Computed values

r2SCAN run on HfTi4NbN6 (P4mm, No. 99), zirconium-on-hafnium substitution, 1 in every 4 substituted (remark: doubtful) finished: substitution energy = 0.1 eV
r2SCAN+SOC run on PdCu5 (Cmmm, No. 65) finished: density of states within about 0.4 eV of the Fermi energy = 0.301 states/eV per atom
PBEsol run on AuCu5 (P-62m, No. 189), (10-10)-oriented surface, film 11.7 angstroms in thickness finished: surface energy = 1.7 J/m²
r2SCAN run on high-temperature Ru2Ge3 finished: mh* (harmonic average over directions) = 0.270 m_0
r2SCAN+rVV10 run on HfZr2SnSe8 (P-3m1, No. 164), gallium-on-tin substitution, 1 in every 4 substituted finished: substitution energy = 0.7 eV
revTPSS run on Ag5InSn (C2/c) finished: density of states within about 0.4 eV of the Fermi energy = 0.259 states/eV per atom
SCAN+rVV10 run on Pb2SnBr6 (R-3m, No. 166), neutral lead-on-bromine antisite (site 2 of 3), supercell size: 36 atoms, reference: pure elements (remark: doubtful: it includes the strain energy of another functional's geometry) finished: formation enthalpy = 3.7 eV
r2SCAN run on TiV5 (Cmmm), (100) surface, 8.6 Å film finished: mean nearest-neighbour (NN) spacing = 2.503 Å, distance between the top and bottom atomic planes of the slab = 6.670 Å, closest atom–atom distance = 2.456 Å
LAK run on ScGe2BiSe5 (P3m1, No. 156), silver-on-germanium substitution (site 2 of 2), 1 in every 8 substituted (remark: doubtful: it includes the strain energy of another functional's geometry) finished: substitution energy = -0.1 eV
PBEsol run on MnFe2Ga (Immm, No. 71) finished: density of states within about 0.2 eV of the Fermi energy = 1.001 states/eV per atom, Fermi velocity averaged over the Fermi surface = 2.002 10⁵ m/s, degree of spin polarisation around EF = 24.51 %, Hill shear modulus = 55.61 GPa, isotropic Young's modulus in the Voigt–Reuss–Hill (VRH) scheme = 149.3 GPa, largest local magnetic moment (spin contribution) = 2.025 Bohr magnetons
HISS run on ZnN6 (P1, No. 1), carbon-on-nitrogen substitution (site 5 of 8), 1 in every 24 substituted finished: calculated energy gap between occupied and unoccupied states = 3.058 eV, net magnetic moment of the simulation cell (spin only) = 1 Bohr magnetons, largest local magnetic moment (spin contribution) = 0.325 Bohr magnetons
rSCAN run on Ti6ZnBi (P-6m2, No. 187), neutral titanium vacancy (site 1 of 2), supercell size: 24 atoms, reference: pure elements (remark: doubtful: it includes the strain energy of another functional's geometry) finished: formation enthalpy = 1.3 eV
r2SCAN+rVV10 run on NiTi (Pnma, No. 62) finished: ΔHf = -0.4 eV/atom [experiment: NiTi (B2, Pm-3m): formation enthalpy = -67 kJ/mol]
HSE06 run on Y2ScInN4 (Pmm2, No. 25), (100)-oriented surface, film 11.9 angstroms in thickness finished: ionization energy = 3.9 eV
PBEsol+DMFT run on Fe4Pt2Pd3 (C2/m), (100) surface, 8.0 Å film finished: highest long-lived on-site d-electron moment in the paramagnetic (PM) phase = 2.960 Bohr magnetons, largest instantaneous d-electron local moment = 3.051 Bohr magnetons
PBEsol run on Ca5Y3S8 (R-3m, No. 166), neutral calcium vacancy (site 2 of 3), 32 atoms per supercell finished: density of states within about 0.4 eV of the Fermi energy = 0.228 states/eV per atom
PBEsol run on Y5HfP6 (C2/m) finished: density of states within about 0.4 eV of the Fermi energy = 0.192 states/eV per atom
r2SCAN run on Fe4PtNi3 (R3m, No. 160) finished: density of states within about 0.2 eV of the Fermi energy = 0.996 states/eV per atom, degree of spin polarisation around EF = -71.16 %, largest local magnetic moment (spin contribution) = 3.039 Bohr magnetons
r2SCAN run on Ga2AsSb (Cm, No. 8), aluminum-on-gallium substitution (site 4 of 8), 1 in every 24 substituted finished: a-axis lattice constant = 7.235 Å, cell parameter along the b axis = 4.181 Å, unit-cell parameter c = 27.43 Å, mean dopant-site bond length (CN = 4) = 2.571 Å, ΔV_atom/V_atom = 0.090 %
PBEsol run on C40 tantalum digermanide, (11-20)-oriented surface, film 9.1 angstroms in thickness finished: work function φ = 4.2 eV
HSE06 run on Ti (P6/mmm), (10-11) surface, 11.4 Å film finished: calculated bandgap = 0.0 eV [experiment: bulk Ti (P63/mmc): band gap = 0 eV (a metal, no gap)]
r2SCAN run on HgAlBSnO6 (R3, No. 146) finished: Hill shear modulus = 24.48 GPa, isotropic Young's modulus in the Voigt–Reuss–Hill (VRH) scheme = 68.35 GPa, ν_VRH = 0.396, polycrystalline longitudinal sound velocity = 4.745 km/s, shear sound speed (polycrystalline) = 1.967 km/s, Debye temperature from elastic wave velocities = 290.3 K
r2SCAN run on Ba2RuO2Se2 (C2/m, No. 12) finished: average volume per atom = 22 Å³/atom
r2SCAN+rVV10 run on LaYNi2Ge4 (Amm2, No. 38), (110)-oriented surface, film 4.4 angstroms in thickness (remark: doubtful: it includes the strain energy of another functional's geometry) finished: surface energy = 1.5 J/m²
MACE-MPA-0+D3(BJ) (machine-learned potential) run on LiLuPdGe (F-43m, No. 216), neutral lithium-on-germanium antisite, supercell size: 32 atoms, reference: pure elements finished: formation enthalpy = 2.4 eV
HSE06 run on Ag4SiSe4 (Cm, No. 8), (010)-oriented surface, film 17.6 angstroms in thickness (remark: doubtful: it includes the strain energy of another functional's geometry) finished: surface energy = 0.2 J/m²
PBEsol run on Ta6Cr5Mn (Immm), (001) surface, 13.0 Å film finished: density of states within about 0.2 eV of the Fermi energy = 1.011 states/eV per atom
HSE06 run on Cd2Zn4STe5 (P1), neutral Cd vacancy (next to 1 S and 3 Te), 24-atom cell finished: calculated largest energy gap near the Fermi level = 1.812 eV, calculated energy gap between occupied and unoccupied states = 0.000 eV
r2SCAN+D3(BJ) run on NbSn2S5Se (P1, No. 1), gallium-on-tin substitution (next to 6 S), 1 in every 8 substituted finished: a-axis lattice constant = 3.586 Å, cell parameter along the b axis = 5.900 Å, unit-cell parameter c = 9.900 Å, mean dopant-site bond length (CN = 6) = 2.526 Å, ΔV_atom/V_atom = -0.662 %
PBEsol run on MnAl3 (P42/mnm, No. 136), (100)-oriented surface, film 12.4 angstroms in thickness finished: surface energy = 1.9 J/m²
LDA run on Pd5Te (Cmmm, No. 65) finished: density of states within about 0.2 eV of the Fermi energy = 0.727 states/eV per atom
r2SCAN run on Y2Cu2P3 (P-1) finished: a-axis lattice constant = 3.942 Å, cell parameter along the b axis = 7.514 Å, unit-cell parameter c = 9.034 Å